First-principles data

Pd4Sn in No. 87 by r2SCAN => volume 15.8 Å³ per atom
CuAlTe2 in No. 164 by r2SCAN => net moment 0.00 μB per atom
Pt12CuAu5 in No. 157 by r2SCAN => density 19.94 g/cm³, energy above competing phases 39 meV/atom, cohesive energy 4.95 eV/atom, states at Fermi level 1.11 per eV per atom
TaNi5Te2 in I4/mmm by r2SCAN+rVV10 => density 9.29 g/cm³, energy above competing phases 12 meV/atom, cohesive energy 5.00 eV/atom, states at Fermi level 0.52 per eV per atom
RbRhGe in No. 129 by r2SCAN => net moment 0.00 μB per atom
Be2GeSiN4 in No. 31 by r2SCAN, averaged at 300 K, over all directions => mean hole mass 1.76 mₑ
Sr3Al2Mo3O6N6 in No. 206 by r2SCAN => energy of formation -1.84 eV per atom
Hf5Re3Hg3 in No. 107 by r2SCAN => energy above competing phases 31 meV/atom, states at Fermi level 0.41 per eV per atom
Cd15Zn16AlPTe31 in No. 8 by r2SCAN => volume 31.3 Å³ per atom
Ni5Cu6Ga(0001) slab in No. 173 by r2SCAN => surface energy 1.53 J/m²
Ir5Cu3Ga12 in No. 156, spin-restricted by r2SCAN => calculated band gap 0.00 eV
ZnAl2GeAs4 in I-4 by HSE06 => calculated band gap 1.34 eV
HfTi2Nb2C4As in P63/mmc by PBEsol => shear modulus 155 GPa, Young's modulus 384 GPa
Li2Ag8Pb5Mg5S20(120) slab in No. 82 by r2SCAN => ionization potential 5.46 eV
Pd5Ge3(10-1) slab in No. 15 by r2SCAN => surface energy 1.06 J/m²
Ba2PbTiO6(211) slab in No. 225 by r2SCAN+rVV10 => surface energy 1.17 J/m²
kagome Fe3Sn2 by r2SCAN => net moment 1.47 μB per atom [observed: net moment = 1.26 μB/atom (roughly, at 5 K, by magnetometry, on a single crystal)]
Li2ZnSe2 in P-4m2 by HSE06 => calculated least direct gap 2.99 eV, calculated band gap with spin-orbit coupling 2.86 eV
Ag4PbMg13In2Te20 in I-4 by HSE06 => calculated band gap 0.93 eV
Y5GaTe4(001) slab in No. 87 by RPBE => adsorption energy of N by RPBE -0.67 eV
RaIr2P2 in No. 154 by r2SCAN => energy of formation -0.84 eV per atom
Zn2GaO2N in No. 36 by HSE06 => net moment 0.00 μB per atom
Ba2ScSbO6(100) slab in No. 225 by r2SCAN => semilocal ionisation energy 5.03 eV, semilocal electron affinity 0.84 eV
Ru2Al3 in No. 139 by r2SCAN => volume 13.5 Å³ per atom